In2Cu3ScO6 (space group C2/m), neutral hydrogen at an interstitial site, vs. pure elements, 36 atoms/cell / GGA-PBEsol / ΔEf: 0.69 eV
Zn2CdS3 (space group P3m1), neutral cadmium monovacancy, calculated in a cell of 24 atoms / r²SCAN / avg. 1NN radial relaxation around the defect (+ outward, − inward): -0.163 Å / largest displacement magnitude among host-lattice atoms: 0.207 Å
SnGe2S3Se3 (space group P31m) / PET-MAD-S 1.6+D3(BJ) (machine-learned potential) / V/N: 22.3 Å^3/atom
Sn2S3Se (space group Cm), ultrathin sheet, 1 monolayer / rev-vdW-DF2 / calculated minimum direct band gap: 1.067 eV
AlGaSb2 (space group R3m), (11-20)-oriented surface, 6.6 Å thick / PBEsol+D3 (remark: doubtful: it includes the strain energy of another functional's geometry) / surface energy σ: 0.78 J/m²
CoNiSi2As2 (space group R3m) / GGA-PBE / cell parameter a: 4.087 Å / lattice parameter c: 18.55 Å / ρ_calc: 6.009 g/cm³ / mean nearest-neighbor separation: 2.388 Å / closest atom–atom distance: 2.341 Å
Cu2SrO3 (space group Cmmm), (100)-oriented surface, 4.0 Å thick / GGA-PBE / EA: 4.48 eV
monoclinic AlGaO3, (100)-oriented surface, 5.8 Å thick / RPBE (remark: doubtful: it includes the strain energy of another functional's geometry) / surface energy σ: 0.53 J/m²
wurtzite gallium monophosphide (space group P63mc), (11-20)-oriented surface, 3.8 Å thick / HSE06@PBE / calculated minimum direct band gap: 2.756 eV; vs lab value: GaP (P63mc): band gap = 2.19 eV (nanostructure, film, 10 K, photoluminescence excitation)
Au2Ba (space group P6/mmm), (11-20)-oriented surface, 4.8 Å thick / GGA-PBEsol (remark: doubtful) / electronic DOS in a window of about ±0.2 eV centered on the Fermi energy: 0.308 states/eV per atom
Fe3Co4Ni (space group Amm2) / GGA-PBEsol / ρ_calc: 8.969 g/cm³ / mean nearest-neighbor separation: 2.435 Å / cell parameter a: 4.078 Å / length of lattice vector b: 4.901 Å / lattice parameter c: 8.558 Å / mean nearest-neighbour (NN) distance of cobalt for a coordination number of 12: 2.471 Å
ScAlO3 (space group R3c), (11-20) surface, 5.1 Å film / GGA-PBE (remark: doubtful: it includes the strain energy of another functional's geometry) / surface energy σ: 1.45 J/m²
SiH (space group P-3m1), ultrathin sheet, number of layers: 3 / r2SCAN+D3(BJ) / ionization potential (IP): 5.29 eV
B3 aluminium arsenide, (110)-oriented surface, 18.1 Å thick / PBE+D3 / ionization potential (IP): 5.32 eV; vs lab value: AlAs (F-43m): ionisation energy = 6 eV
iron monoaluminide (space group Pm-3m), (110)-oriented surface, 10.2 Å thick / GGA-PBEsol / calculated band-gap energy: 0.00 eV; vs lab value: bulk FeAl (Pm-3m): band gap = 0 eV (metallic, no gap)
Ni2GeSi (space group Pmn21), (010)-oriented surface, 16.0 Å thick / GGA-PBE / electronic DOS in a window of about ±0.2 eV centered on the Fermi energy: 0.446 states/eV per atom
stannic sulfide (space group Fd-3m), (001)-oriented surface, 10.4 Å thick / GGA-PBEsol / calculated band-gap energy: 0.87 eV; vs lab value: bulk SnS2 (2H polytype, hexagonal layered, P-3m1): band gap = 2.25 eV (single crystal, 300 K, FTIR optical absorption)
1T-TiSe2 (space group P-3m1), sheet, 4 layers / LDA / cleavage energy: 0.33 J/m²
calcium carbodiimide (space group R-3m) / GGA-PBE / cell parameter a: 3.716 Å / lattice parameter c: 14.86 Å; vs lab value: a = 3.701, c = 14.714 Å (diffraction)
TiZr2HfS6O2 (space group C2) / GGA-PBEsol / reciprocal of the direction-averaged inverse hole effective mass: 0.707 m_e
alpha-gallium monotelluride, ultrathin sheet, number of layers: 2 / PBE+D3 (remark: doubtful: the k-mesh, or the interpolation on it, may be too coarse) / EA: 3.91 eV
NiZnAl4 (space group I422), (100) surface, 15.1 Å film / r2SCAN+rVV10 (remark: doubtful: it includes the strain energy of another functional's geometry) / surface energy σ: 1.38 J/m²
Ni2SbTe2 (space group P63/mmc) / r2SCAN+rVV10 / electronic DOS in a window of about ±0.2 eV centered on the Fermi energy: 0.443 states/eV per atom
Li2H2SeO5 (space group P21), nitrogen incorporated on the oxygen sublattice (site 3 of 5), doped with 5% nitrogen / HSE06@PBE / calculated HOMO-LUMO gap: 2.992 eV / total magnetization of the cell: 1 μB / maximum local spin moment: 0.293 μB